DFT results

| crystal | space group | case | method | remark | top zone-centre optical mode [cm⁻¹] | expt. |
|---|---|---|---|---|---|---|
| gray arsenic | - | +1.2% strain applied along the [1-100] axis | PBE+D3(BJ) | without LO-TO splitting | 236 | unstrained As (A7, R-3m): highest zone-centre phonon 257 cm⁻¹ (A1g mode, approximate, Raman spectroscopy) |
| BN (boron nitride) | F-43m, no. 216 | - | r²SCAN | without LO-TO splitting | 1043 | highest zone-centre phonon 1056 cm⁻¹ (zinc blende (cubic), Raman scattering) |
| CdSnO2 | P4mm, no. 99 | pressure: 2 GPa | r2SCAN+D3(BJ) | without LO-TO splitting | 505 | - |
| AlCu | R-3m, no. 166 | - | PET-OMat-S (machine-learned potential) | without LO-TO splitting | 294 | - |
| Ba4Zr3SnO12 | P4/mmm | - | MACE-MPA-0 (machine-learned potential) | without LO-TO splitting | 706 | - |
| ZrV2N3 | C2/m, no. 12 | - | MACE-MPA-0 (machine-learned potential) | without LO-TO splitting | 529 | - |
| TiN (titanium nitride) | Fm-3m, no. 225 | in the unit cell of ZrN | PBEsol | without LO-TO splitting | 269 | - |
| LiGaAsCl | I212121, no. 24 | - | PBE | without LO-TO splitting | 315 | - |
| TeMoO6 | P4mm, no. 99 | in the unit cell of WMoO6 | SevenNet-l3i5 (machine-learned potential) | without LO-TO splitting | 840 | - |
| zinc-blende cadmium telluride | - | - | MS2 | without LO-TO splitting | 138 | highest zone-centre phonon 141 cm⁻¹ (Raman scattering) |
| BeCdSi2P4 | I-4 | at 12 GPa | PBE | without LO-TO splitting | 609 | - |
| LiCuS | P63/mmc, no. 194 | (0001)-plane biaxial strain: +3% | r²SCAN | without LO-TO splitting | 355 | - |
| Sc6GaN7 | C2/m | - | PBEsol | without LO-TO splitting | 649 | - |
| B2 ruthenium aluminide | Pm-3m, no. 221 | (001)-plane biaxial strain: -1.2% | PBEsol | without LO-TO splitting | 334 | - |
| YInN2 | R-3m, no. 166 | - | PBEsol | without LO-TO splitting | 544 | - |
| MoSe2 (molybdenum diselenide) | - | 2D sheet, in-plane uniaxial ε = +2.4%, ⊥ shortest lattice translation | PBEsol | without LO-TO splitting | 353 | - |
| Pt6Ge2Si | P-6, no. 174 | - | MACE-MPA-0 (machine-learned potential) | without LO-TO splitting | 328 | - |
| PdSi (palladium monosilicide) | P213, no. 198 | - | PET-MAD-S 1.6 (machine-learned potential) | without LO-TO splitting | 270 | - |
| TiMo | Cmmm, no. 65 | +1% strain applied along the [010] axis | LDA | without LO-TO splitting | 244 | - |
| CsCa2Nb3O10 | P4/mmm | - | PBE | without LO-TO splitting | 904 | - |
| HgZn3S2Se2 | P3m1, no. 156 | - | Stillinger-Weber (force field) | without LO-TO splitting | 450 | - |
| Cu2RhCoAl4 | P4/mmm | - | SevenNet-l3i5 (machine-learned potential) | without LO-TO splitting | 334 | - |
| CdHgSe2 | P-4m2 | +0.5% biaxial strain in the (001) plane | Stillinger-Weber (force field) | without LO-TO splitting | 243 | - |
| Hf2GeSiO8 | I-4, no. 82 | - | SevenNet-l3i5+D3(BJ) (machine-learned potential) | without LO-TO splitting | 829 | - |